When B4 MgSe (+2% biaxial strain in the (0001) plane) is calculated with DFT-PBEsol, the volume is 27 Å^3/atom. Experiment gives WN (P-6m2) a volume of 10.23 Å³/atom (diffraction). When δ-WN (P-6m2) is calculated with DFT-r2SCAN, the volume is 10 Å^3/atom. As measured, unstrained NbC (Fm-3m) has a volume of 11.16 Å³/atom (diffraction). When rock-salt NbC (Fm-3m) (+1% biaxial strain in the (001) plane) is calculated with DFT-PBEsol, the volume is 11 Å^3/atom. In experiments on unstrained BAs (F-43m), the volume is 13.63 Å³/atom (diffraction). We ran DFT-PBEsol on c-BAs (+2.4% biaxial strain in the (001) plane) and found that its volume is 14 Å^3/atom. As measured, unstrained InP (F-43m) has a volume of 25.27 Å³/atom (diffraction). We ran PET-OMat-S+D3(BJ) (machine-learned potential) on zinc-blende InP (F-43m) (+0.75% biaxial strain in the (001) plane) and found that its volume is 26 Å^3/atom. We ran DFT-r2SCAN on zinc-blende AlP (-2% biaxial strain in the (001) plane) and found that its volume is 20 Å^3/atom. Experiment gives Sr2ZnN2 (I4/mmm) at ambient pressure a volume of 19.24 Å³/atom (diffraction). When Sr2ZnN2 (I4/mmm) (at 20 GPa) is calculated with PET-OMat-S (machine-learned potential), the volume is 16 Å^3/atom. When zinc-blende BeS (F-43m) is calculated with rSCAN, the volume is 14 Å^3/atom.